Task: estimate the hybrid DFT (HSE06) result for PbHgSn2Se4 in C2/m.
Answer: theoretical band gap 0.00 eV

Task: estimate the DFT (r2SCAN) result for 2H-SiC in P63mc (+0.8% biaxial strain in the (11-20) plane).
Answer: theoretical band gap 2.59 eV
When unstrained SiC (2H, P63mc) is measured, the band gap is 3.3 eV (indirect).

Q: What does hybrid DFT (HSE06) give for Na3Li3TePo2 in Imm2, No. 44 (+2.25% uniaxial strain parallel to [001])?
A: The theoretical band gap is 2.46 eV.

Task: estimate the hybrid DFT (HSE06) result for Mg2Rh3In in Cmmm, No. 65.
Answer: theoretical band gap 0.00 eV

Task: estimate the HISS result for CdHg5S4Te2 in P3m1 (+3% uniaxial strain along [11-20]).
Answer: theoretical band gap 0.00 eV

Q: What does HISS give for CaLa2Hg3 in P4/mmm, No. 123?
A: The theoretical band gap is 0.00 eV.

Q: What does DFT (r2SCAN) give for CaAu2In in P4/mmm, No. 123?
A: The theoretical band gap is 0.00 eV.

Q: What does PBEsol+DMFT give for ScTiZn4Al2 in P4/mmm, No. 123?
A: The theoretical band gap is 0.00 eV.

Task: estimate the vdW-DF-cx result for Mg2NiN2 in C2/m, No. 12 ((001) in-plane biaxial strain of +1.5%).
Answer: theoretical band gap 0.00 eV

Q: What does OFR2 give for TiNbRu2 in P4/mmm, No. 123?
A: The theoretical band gap is 0.00 eV.

Q: What does LDA (VWN) give for HfZr3CN3 in Pm-3m, No. 221?
A: The theoretical band gap is 0.00 eV.

Task: estimate the GW (G0W0@r²SCAN) result for ordered Cd0.25Zn0.75S in Amm2, No. 38.
Answer: theoretical band gap 3.19 eV
In experiments on Cd0.25Zn0.75S (alloy, P63mc), the band gap is 3.2 eV (film, optical absorption).